tetragonal AlGe2Sb (I-42d, tetragonal) by MS2 → calculated min. direct gap 0.706 eV
monoclinic GePtS2Se (C2/m, monoclinic) by HSE06 → calculated min. direct gap 1.578 eV, reciprocal of the direction-averaged inverse hole effective mass 0.823 m₀
tetragonal LiAlS2 (lithium aluminum disulfide) (I-42d, tetragonal) by HSE06 → calculated min. direct gap 4.606 eV
rhombohedral CaClNaSe (R3m, rhombohedral), cell parameters taken from NaSrSeCl by HSE06 → calculated min. direct gap 3.613 eV
rhombohedral ordered BaSe0.5Te0.5 (R-3m, rhombohedral) by HSE06 → calculated min. direct gap 2.701 eV
HfSSe (P21/m) by DD-r²SCANH → calculated min. direct gap 1.822 eV
InGaP2 (P3m1), -2.25% uniaxial strain along [1-100], other dimensions held by LDA → calculated min. direct gap 0.655 eV; vs experiment: unstrained InGaP2 (alloy, F-43m): band gap = 1.9 eV (295 K)
trigonal AlAs3GaIn (P3m1, trigonal), uniaxial strain ∥ [0001]: -3% by HSE06 → calculated min. direct gap 1.070 eV
monoclinic ordered ZnSnAs1.5Sb0.5 (C2, monoclinic) by HSE06 → calculated min. direct gap 0.448 eV
monoclinic ordered Cd0.75Zn0.25S0.75Te0.25 (Pm, monoclinic), under biaxial strain of -0.5% in the (010) plane by LDA → calculated min. direct gap 0.692 eV
HP3-silicon(IV) sulfide, under biaxial strain of +1.6% in the (001) plane by GW (G₀W₀@r²SCAN) → calculated min. direct gap 4.943 eV
triclinic GeN2OSi (P1, triclinic), +1.5% biaxial strain in (001), no Poisson relaxation by r2SCAN → calculated min. direct gap 4.079 eV
orthorhombic CaZrO3 (Pnma) by HSE06 → calculated min. direct gap 5.637 eV
tetragonal KP2Ta (I-42d, tetragonal) by PBEsol → calculated min. direct gap 0.818 eV
trigonal Al5BN6 (P31m, trigonal) by PBEsol → calculated min. direct gap 4.444 eV
trigonal ZnO (zinc monoxide) (P3m1, trigonal) by M08-HX → calculated min. direct gap 5.926 eV; vs experiment: ZnO (wurtzite, P63mc): band gap = 3.2 eV
orthorhombic Sr2TiO4 (distrontium titanate) (Pbam, orthorhombic) by GW (G₀W₀@PBEsol) → calculated min. direct gap 4.504 eV
hexagonal NaSe (disodium diselenide) (P63/mmc, hexagonal) by HSE06 → calculated min. direct gap 1.502 eV
Al4P2AsSb (P3m1) by r2SCAN → calculated min. direct gap 0.950 eV
monoclinic Cu2HgSe3SnTe (Cm, monoclinic), under biaxial strain of -1% in the (010) plane by HSE06 (remark: doubtful) → calculated min. direct gap 0.348 eV
trigonal ordered Rb0.5Na0.5ZnP (P-3m1, trigonal) by HSE06 → calculated min. direct gap 1.659 eV
ZnAlBO4 (I-4), +0.8% biaxial strain in the (001) plane by PBEsol → calculated min. direct gap 4.268 eV
AgRhS2 (P-3m1), on the lattice of NaRhS2 by HSE06 → calculated min. direct gap 1.374 eV
orthorhombic AlGa2N4Y (Pmm2, orthorhombic) by HSE06 → calculated min. direct gap 3.279 eV